Task: estimate the GGA-PBEsol result for FeSi-type cobalt monosilicide (at a pressure of 3 GPa).
Answer: arithmetic mean of the Voigt and Reuss shear moduli 133.5 GPa, E_VRH 341.2 GPa, C11 430.8 GPa, C12 168.6 GPa, C44 135.2 GPa and Voigt-Reuss-Hill Poisson ratio ν_VRH 0.278
In the lab, CoSi (P213) at ambient pressure shows a C11 of 345.3 GPa (single crystal, 300 K), a C12 of 133.2 GPa (single crystal, 6.5 K, sound velocities) and a C44 of 115.9 GPa (single crystal, 300 K).